Calculated properties

[DFT-r2SCAN] Ta₆FeIr (221) surface (No. 200): work function = 3.82 eV
[r2SCAN+U] MgFe₅V₆O₂₄ (No. 1) (remark: the magnetic order is undecided): net magnetic moment = 0.11 μB per atom
[DFT-HSE06] TaAsO₄ (No. 33): theoretical band gap = 4.42 eV
[DFT-r2SCAN] B20 MnSi: volume = 11.8 Å³ per atom [observed: volume 11.82 Å³/atom (diffraction)]
[r2SCAN+D4] rock salt LaSb: density = 6.18 g/cm³, states at Fermi level = 0.063 per eV per atom
[DFT-r2SCAN] BaSr₃Hf₂O₇S (No. 65): density = 6.41 g/cm³, energy above competing phases = 24 meV/atom, cohesive energy = 6.43 eV/atom
[r2SCAN+rVV10] AcNbO₄ (No. 14): net magnetic moment = 0.00 μB per atom
[r2SCAN+rVV10] W₃SeS₅ (No. 9): density = 7.86 g/cm³, energy above competing phases = 1 meV/atom, cohesive energy = 5.67 eV/atom